Formula & Symmetry & Case & Theory & Remark & Valence band maximum below the vacuum level [eV] & observed \\
\hline
tin platinum sulfide SnPtS$_{4}$ & P2/m & nanosheet, 2 layers thick & PBE+D3(BJ) & - & 6.1 & - \\
BaHCl & - & (100) film, about 9 Å thick, with Pb for the outermost Ba & r²SCAN & - & 5.1 & - \\
hexagonal zinc selenide & - & (11$\bar{2}$0) facet, film 6.1 angstroms in thickness & GGA-PBE & - & 5.9 & ZnSe (phase not stated): ionisation energy = 6.82 eV (photothreshold) \\
rhombohedral sodium niobate & R3c & (11$\bar{2}$0) facet, film 8.2 angstroms in thickness & r²SCAN & - & 7.5 & - \\
SnGeHf2O6 & - & sheet & LAK & doubtful & 6.2 & - \\
boron nitride & P$\bar{6}$m2 & nanosheet, 2 layers thick & rev-vdW-DF2 & doubtful & 6.0 & - \\
InAl$_{2}$BP$_{4}$ & P3m1 & (11$\bar{2}$0) facet, film 9.4 angstroms in thickness & PBE0@PBE & - & 5.7 & - \\
β-gallium(II) sulfide & P6$_{3}$/mmc & nanosheet, 4 layers thick & PBEsol+D3 & - & 5.7 & GaS (P63/mmc): ionisation energy = 6.5 eV \\
rutile GeO2 & P42/mnm & (001) surface, 7.3 Å film & HSE06@PBE & - & 8.5 & - \\
HfSnO4 & I41md & (110) surface, 7.2 Å film & r²SCAN & - & 8.1 & - \\
Sb$_{2}$SeTe$_{2}$ & R3m & nanosheet, 2 layers thick & LDA & doubtful & 5.5 & - \\
CSi7 & R3m & (11-20) surface, 3.7 Å film & LDA & - & 5.3 & - \\
rock-salt ytterbium telluride & - & (001) facet, film 12.5 angstroms in thickness & HSE03 & 4f levels left out & 5.1 & - \\
ordered In$_{0.5}$Al$_{0.5}$P$_{0.5}$As$_{0.5}$ & R3m & (11$\bar{2}$0) facet, film 8.2 angstroms in thickness & HSE06@PBE & - & 5.7 & - \\
gallium selenide & P$\bar{6}$m2 & nanosheet, 4 layers thick & HSE06@PBE & - & 5.6 & GaSe (P-6m2): ionisation energy = 5.4 eV (ultraviolet photoemission in ultrahigh vacuum) \\
ordered Hg$_{0.5}$Zn$_{0.5}$Se$_{0.5}$Te$_{0.5}$ & P3m1 & (11$\bar{2}$0) facet, film 4.3 angstroms in thickness & HSE06+D3(BJ) & - & 6.2 & - \\
CdHg2ZnS4 & Cm & (010) surface, 8.2 Å film & GGA-PBE & - & 5.8 & - \\
BiSbSeTe$_{2}$ & R3m & nanosheet, 1 ML & PBE0@PBE & doubtful & 5.5 & - \\
magnesium zinc sulfide MgZn$_{2}$S$_{3}$ & P3m1 & (11$\bar{2}$0) facet, film 3.9 angstroms in thickness & LDA & - & 6.2 & - \\
β-Ge3N4 & P63/m & (0001) surface, 6.2 Å film & HSE06@PBE & - & 7.0 & - \\
ordered W$_{0.5}$Mo$_{0.5}$S$_{0.5}$Te$_{1.5}$ & Pmc2$_{1}$ & nanosheet, 1 ML & MS2 & doubtful & 4.8 & - \\
1T-hafnium disulfide & P$\bar{3}$m1 & nanosheet, 2 layers thick & GGA-PBE & - & 6.4 & - \\
Na$_{4}$OBr$_{2}$ & I4/mmm & (001) facet, film 21.8 angstroms in thickness & GGA-PBE & doubtful: the cell may not be fully relaxed & 4.2 & - \\
BaSnF4 & P4/nmm & sheet, 2 layers & HSE06@PBE & - & 6.3 & - \\
SrH2 & - & (001) film, about 14 Å thick & PBE+D3(BJ) & - & 4.2 & - \\
HfSSe & - & sheet & RPBE & - & 5.7 & - \\
Pb$_{3}$S$_{2}$Se & Immm & (010) facet, film 12.0 angstroms in thickness & HSEsol & - & 4.8 & - \\
antimony telluride & R$\bar{3}$m & nanosheet, 1 ML & r2SCAN+D4 & - & 5.0 & - \\
SnSSe & P3m1 & nanosheet, 2 layers thick & r2SCAN+D3(BJ) & - & 6.6 & - \\
BAlP$_{2}$ & R3m & (11$\bar{2}$0) facet, film 8.8 angstroms in thickness & revTPSS & - & 5.1 & - \\
chalcopyrite copper gallium diselenide & I$\bar{4}$2d & (110) facet, film 3.9 angstroms in thickness & GGA-PBEsol & - & 5.6 & - \\
Sc$_{3}$Sb$_{3}$Se$_{2}$STe$_{6}$ & - & nanosheet & GGA-PBE & doubtful & 3.6 & - \\